GeSi2N4 in P21/m, +3% biaxial strain in the (001) plane, other dimensions held by PBEsol => average electron effective mass 0.39 m_e
CdGaOs₂Zn₄ in R-3m, 4 GPa by LDA => density of states within about 0.2 eV of the Fermi energy 0.347 states/eV per atom
AgInLi₂ in Fm-3m by rVV10 => lowest ω_opt(Γ) (< 0 if imaginary) 81.50 cm^-1
BiLaO₆ScTi in Pm, 2 GPa by PBEsol (remark: doubtful) => density of states within about 0.2 eV of the Fermi energy 0.042 states/eV per atom
AlCNi₃ in Pm-3m by PBEsol => density of states within about 0.2 eV of the Fermi energy 0.407 states/eV per atom
WTiSi2 in Pmc21 by PET-OMat-S (machine-learned potential) => formation enthalpy -0.4 eV per atom
CSi3O8 in Cmmm by PBE+D3(BJ) => direction-averaged hole mass mh (harmonic mean) 1.418 m_e
scheelite-type zirconium silicate by PBE => atomic volume 10 Å3/atom; vs measured: volume 9.81 Å³/atom (diffraction)
AuCuNa₄P₂ in C2/m, +1.5% isotropic strain within the (100) plane by PBE => unit-cell parameter a 6.871 Å, unit-cell parameter b 8.862 Å, unit-cell parameter c 5.589 Å, mass per unit volume 4.045 g/cm³, average nearest-neighbor distance 2.642 Å, min. P–1NN distance 2.248 Å
lanthanum tritelluride (LaTe₃) in Cmcm, uniaxial strain ε = +2% along [010] by PBE+D3(BJ) => atomic volume 32 Å3/atom
BiHfKO₆Ti in F-43m by r2SCAN (remark: doubtful) => average electron effective mass 0.30 m_e
AlBNP in P3m1 by SevenNet-0 (machine-learned potential) => bulk modulus 125 GPa
GeHfSi₃W₃ in Pm by r2SCAN (remark: doubtful: it includes the strain energy of another functional's geometry) => formation enthalpy -0.1 eV per atom
HfO₆Sr₂Zr in C2/m by SevenNet-0 (machine-learned potential) => lowest ω_opt(Γ) (< 0 if imaginary) 73.40 cm^-1
diamond (carbon), +1% isotropic strain within the (001) plane by Tersoff (force field) => atomic volume 6 Å3/atom; vs measured: unstrained C (Fd-3m): volume 5.67 Å³/atom (293 K, diffraction)
Ni₃Pd₂ in C2/m, magnetic moments reversed on every other (010) plane by r2SCAN => total magnetic moment per atom 0.0 μ_B/atom
Al3NO3 in R-3m by HSE06@PBE => calculated smallest direct gap 5.569 eV
ordered Sn₀.₆₂₅Ge₀.₃₇₅O in Imm2, +1.5% isotropic strain within the (001) plane by rVV10 => average electron effective mass 0.31 m_e
HfZr3O8 in P-4m2, -0.8% biaxial strain in the (001) plane by r2SCAN => calculated bandgap 4.7 eV
HfTiN2 in Pmmn, -2% biaxial strain in the (001) plane by PET-MAD-S 1.6 (machine-learned potential) => energy relative to the unstrained structure 13.50 meV atom⁻¹, average in-plane stress (σxx + σyy)/2 (tensile > 0) -10.45 GPa
GePb₂Se₃ in P3m1, P3m1 site ordering, fraction of unlike pairs = 33% by PBEsol => atomic volume 26 Å3/atom
Ge3Si3N8 in C2, -1% biaxial strain in the (100) plane by PBEsol => calculated smallest direct gap 3.074 eV
silver orthovanadate (Ag₃VO₄) in C2/c, -1.5% isotropic strain within the (001) plane by PBE => atomic volume 15 Å3/atom; vs measured: unstrained Ag3VO4 (C2/c): volume 14.58 Å³/atom (100 K, diffraction)
CoIrRhTa in Pmmm by PET-OMat-S (machine-learned potential) => Voigt–Reuss–Hill shear modulus 160.9 GPa, modulus of elasticity (Hill average) 402.0 GPa, Poisson's ratio (Voigt–Reuss–Hill average) 0.249, longitudinal acoustic velocity (polycrystalline average) 5.521 km/s, polycrystalline shear wave velocity 3.190 km/s, Debye temperature derived from elastic moduli 437.0 K
Ni2GaAs in Pmc21, +1% biaxial strain in the (001) plane by MACE-MPA-0 (machine-learned potential) => atomic volume 14 Å3/atom
yttrium niobate (YNbO₄) in P2/c by LDA => calculated smallest direct gap 3.706 eV; vs measured: YNbO4 (monoclinic fergusonite, C2/c): band gap 4.55 eV (powder, UV-vis diffuse reflectance)
cubic cesium hexafluoroaluminate by LDA => mean electronic dielectric constant ε∞ 2.339, static refractive index n(0) averaged over directions 1.530, birefringence Δn (ne − no) 0.000
BaSr3Si4N8 in Cm, +1.5% biaxial strain in the (001) plane by PBEsol => unit-cell parameter a 11.26 Å, unit-cell parameter b 5.611 Å, unit-cell parameter c 7.261 Å, mass per unit volume 4.521 g/cm³, average nearest-neighbor distance 1.956 Å, min. Sr–1NN distance 2.575 Å
MgO₄SnZn₂ in P3m1 by LDA => formation enthalpy -1.8 eV per atom
Co₃Cu₄Ni in C2, +0.5% isotropic strain within the (100) plane by PBEsol => atomic volume 11 Å3/atom
NaBiF6 in Fm-3m, on the lattice of NaSbF6 by PBEsol => ε(0) 4
AlGa₂In₃P₆ in P3m1 by PBE => atomic volume 24 Å3/atom